First-principles data

copper aluminum disulfide (space group No. 84)
functional: r2SCAN+D4
volume: 23 Å³ per atom
experimental value: CuAlS2 (I-42d): volume 18.38 Å³/atom (diffraction)

Sn<sub>2</sub>Ge<sub>2</sub>SSe<sub>2</sub>Te (space group No. 25)
functional: DFT-PBEsol
volume: 25 Å³ per atom

ZnTl<sub>2</sub>F<sub>4</sub> (space group No. 139)
functional: DFT (LDA)
volume: 16 Å³ per atom

Mg<sub>3</sub>Rb<sub>2</sub>GeP<sub>4</sub> (space group No. 21)
functional: DFT-PBEsol
volume: 25 Å³ per atom

Al<sub>2</sub>ScYO<sub>6</sub> (space group No. 148)
functional: DFT-r2SCAN
volume: 12 Å³ per atom

In2SiGeS6 (space group Cm)
functional: rVV10
volume: 23 Å³ per atom

CsClF<sub>6</sub> (space group No. 166)
functional: SCAN+rVV10
volume: 17 Å³ per atom

Al<sub>2</sub>PSb (space group No. 160)
functional: MS1
volume: 25 Å³ per atom

Zn<sub>2</sub>Au<sub>2</sub>LaB (space group No. 123)
functional: DFT-HSE06
volume: 18 Å³ per atom

1T-platinum disulfide
functional: SCAN+rVV10
volume: 19 Å³ per atom
experimental value: volume 18.26 Å³/atom (diffraction)

B3GaAs4 (space group P3m1)
functional: DFT (LDA)
volume: 15 Å³ per atom

BiAuPt<sub>6</sub> (space group No. 225)
functional: SCAN+rVV10
volume: 16 Å³ per atom

Sn<sub>2</sub>ZrS<sub>4</sub>Se<sub>2</sub> (space group No. 8), (010) biaxial strain, ε = +1.5%
functional: HSE06+D3(BJ)
volume: 23 Å³ per atom

V<sub>2</sub>CO (space group No. 123)
functional: MACE-MPA-0 (machine-learned potential)
remark: not the ground state
volume: 11 Å³ per atom

YBi3O4Se2 (space group Amm2), -1% biaxial strain in the (001) plane
functional: PET-MAD-S 1.6 (machine-learned potential)
volume: 18 Å³ per atom

Ru<sub>2</sub>WNbTa<sub>2</sub> (space group No. 65), uniaxial strain ε = +3% along [001]
functional: DFT-HSE06
volume: 16 Å³ per atom